DFT-r2SCAN gives SiC₄H₁₂ (space group I4̄3m) a computed minimum direct energy gap of 6.08 eV.
When Ba0.5Sr0.5TiO3 (alloy, Pm-3m) is measured, the optical gap is 3.05 eV (film, spin-coated at 5500 rpm on Si, annealed at 850 C, Tauc plot from reflectance). When BaSrTi2O6 (alloy, Pm-3m) is measured, the smallest direct gap is 3.96 eV (film, optical transmittance). DFT-HSE06 predicts that BaSrTi₂O₆ (space group R3m) has a computed minimum direct energy gap of 3.72 eV and a computed band gap with SOC of 3.71 eV.
DFT-HSE06 gives CsK₃Si₂As₄ (space group C2/m) a computed minimum direct energy gap of 2.17 eV and a computed band gap with SOC of 1.71 eV.
DFT-HSE06 predicts that Cs₂InAlO₄ (space group I4̄) has a computed minimum direct energy gap of 4.53 eV and a computed band gap with SOC of 4.51 eV.
DFT-HSE06 predicts that Ba₃TeO₆ (space group R3̄) has a computed minimum direct energy gap of 4.49 eV.
DFT-HSE06 gives Gd3NiAlO7 (space group P63) a computed minimum direct energy gap of 5.09 eV.
Experimentally, LiYF4 (I41/a) has a band gap of 10.5 eV. DFT-HSE06 predicts that LiYF4 (space group I41/a) has a computed minimum direct energy gap of 10.34 eV.
As measured, Ca2GeO4 (Pnma) has a density of 3.53 g/cm³ (γ, olivine type). DFT-HSE06 predicts that olivine-type Ca₂GeO₄ has a computed minimum direct energy gap of 5.57 eV, a computed band gap with SOC of 5.46 eV, a theoretical density of 3.54 g cm⁻³ and an energy relative to competing phases of -44 meV/atom.